* BiPb(001) slab [Fm-3m, #225], 9.6 Å slab: LDA (remark: doubtful: it includes the strain energy of another functional's geometry) surface energy σ 0.40 J/m²
* Al12NbTa2Ti [Pmmm, #47], neutral Nb_Al (site 1 of 6), periodic cell with 32 atoms: PBE (remark: doubtful: the average over energy may be far from the value at the Fermi level itself, and can even change the other way) DOS near EF (about ±0.4 eV) 0.303 states/eV per atom
* TlI [I4/mmm, #139], neutral V_I, 32-atom supercell at +1% equibiaxial strain parallel to (001), I-rich growth conditions: SevenNet-0 (machine-learned potential) ΔEf 1.42 eV
* CuO(101) slab [P42/mmc, #131], 10.2 Å slab: PBE avg. NN distance rNN 1.899 angstrom, slab thickness between the outermost nuclei 8.769 angstrom, minimum distance between any two atoms 1.846 angstrom
* Al4N3F3(100) slab [C2, #5], 16.2 Å slab: PBE+D3(BJ) (remark: doubtful: it includes the strain energy of another functional's geometry) surface energy σ 2.06 J/m²
* TiSi2, film, in (100) orientation,, ca. 7 Å thick, outermost titanium exchanged for zirconium: PBE workfunction 3.64 eV
* BN, 2D form, biaxially strained in-plane by +1.6%: PBE0@PBE electron affinity 0.70 eV
* full-Heusler FeCo2Si: r²SCAN+rVV10 largest local magnetic moment (spin contribution) 3.055 Bohr magnetons; vs experimental value: ordered moment 2.6 μB (L2_1 full Heusler, for Fe, 300 K, XMCD at L2)
* ZB GaAs: LDA directional harmonic mean hole mass ⟨1/mh*⟩⁻¹ 0.068 m0; vs experimental value: hole mass 0.45 m_e (valence band mass)
* Ni2Co3Ru [Pmmm, #47]: PET-OMat-S (machine-learned potential) bulk modulus K 190 GPa
* Ta6CN2 [P312, #149]: PBEsol DOS near EF (about ±0.4 eV) 0.312 states/eV per atom
* rutile GeO2(100) slab [P42/mnm, #136], 11.1 Å slab: PBEsol surface energy σ 1.07 J/m²
* AlSb [F-43m]: PBE (remark: doubtful) low-frequency dielectric constant 13.5; vs experimental value: static permittivity 11 (zincblende)
* AgP2BiSe6, neutral P_Se (3-fold site) in a sheet, periodic cell with 30 atoms: r²SCAN workfunction 5.72 eV
* ordered Hf0.5Zr0.5SiO4 [I-4m2, #119], Ga_Si (site 1 of 2), site fraction 1/6: PBE substitution energy 5.84 eV
* TiTaMo6 [P4/mmm], Mg substituting for Ti, 1 in 4: PBE substitution energy 2.20 eV
* γ-InSe, 2D form, 2-layer slab: r²SCAN+D4 ionization potential (IP) 5.91 eV
* Al3Ti4Si4Ge [C2, #5]: PBEsol atomic volume 14.9 Å³/atom
* Be2MgAs2(11-20) slab [P-3m1, #164], 3.8 Å slab: PBEsol computed smallest direct gap 1.757 eV
* SnCdF6 [R-3, #148], Bi_Sn, +3% biaxial strain in the (0001) plane, 1/4 doping: HSE06 computed max. energy gap near EF 2.942 eV, computed gap between the highest occupied and lowest unoccupied levels 1.405 eV, total magnetization of the cell 1 Bohr magnetons, largest local magnetic moment (spin contribution) 0.149 Bohr magnetons
* ordered Sn0.5Ge0.5S [Cm, #8]: PBE atomic volume 23.1 Å³/atom
* hexagonal close-packed Cd, In_Cd, site fraction 1/36: PBE DOS near EF (about ±0.4 eV) 0.290 states/eV per atom
* defect chalcopyrite Al2CdSe4 [I-4, #82]: HSE06@PBE computed electronic band gap 2.97 eV; vs experimental value: band gap 3.08 eV (13 K, optical energy gap)
* Cs2AlGaS4 [C2]: PBEsol atomic volume 30.2 Å³/atom